Calculated properties

| Compound | Space group | System | Functional | Result | observed |
|---|---|---|---|---|---|
| CsMnCl3 | R-3m | - | r²SCAN+U+rVV10 | maximum local magnetic moment 4.47 μB; Js 0.00 T; magnetic energy difference ΔE = E_other − EFM (lowest-energy other order) -29 meV per magnetic atom | - |
| Ag2MgS4Sn | I-42m, No. 121 | - | HSE | magnetic moment 0.00 μ_B/atom | - |
| (331)-oriented MgCu2-type W2Zr surface | - | - | r²SCAN | electron work function 3.73 eV | - |
| BeFe2Si | I4/mmm, No. 139 | - | r²SCAN | maximum local magnetic moment 1.57 μB; Js 0.00 T; absolute value of the spin polarization at EF 0.00 %; magnetic energy difference ΔE = E_other − EFM (lowest-energy other order) -35 meV per magnetic atom | - |
| kilchoanite (tricalcium disilicate) | - | - | r²SCAN | atomic volume 13.3 Å^3/atom | volume 13.35 Å³/atom (diffraction) |
| Ta2W5 | R-3m | (11-20) surface | LDA | γ_surf 3.50 J/m² | - |
| Al2Bi6Ca5 | Pbam, No. 55 | - | r²SCAN | lowest E_f (antisite pair) 1.58 eV | - |
| GaK3Se3 | P2_1/c, No. 14 | - | r²SCAN+rVV10 | enthalpy of formation -1.27 eV/atom | - |
| BiPb4 | R-3m, No. 166 | - | r²SCAN | density 11.01 g cm⁻³; formation energy with respect to competing phases 48 meV per atom; cohesive energy of the solid 2.66 eV/atom; DOS(EF) 0.52 per eV per atom | - |
| C2GaZr3 | P6_3/mmc, No. 194 | - | r²SCAN | K0 155 GPa | - |
| Ba3GeCl2 | Immm | - | r²SCANh | calculated minimum vertical gap between the valence and conduction bands 0.47 eV; density 4.19 g cm⁻³; formation energy with respect to competing phases 15 meV per atom | - |
| CaMg7O32Zn24 | P1, No. 1 | - | r²SCANh | magnetic moment 0.00 μ_B/atom | - |
| lanthanum orthoantimonate | P2_1/c, No. 14 | - | r²SCAN+rVV10 | atomic volume 14.5 Å^3/atom | - |
| M'-YTaO4 | P2/c | neutral O vacancy, O-rich | HSE | defect formation energy 6.06 eV | - |
| AsPt4Si2Sr2 | I-4m2, No. 119 | N_i defect | r²SCAN | binding energy for single-N insertion -0.16 eV; relaxation volume of one N interstitial 28.1 Å3; change in total magnetic moment of the cell on adding one N atom 0.00 μB | - |
| As2Au3Rb3 | R-3m, No. 166 | - | r²SCAN | shear modulus 8 GPa; Young's modulus of elasticity 22 GPa | - |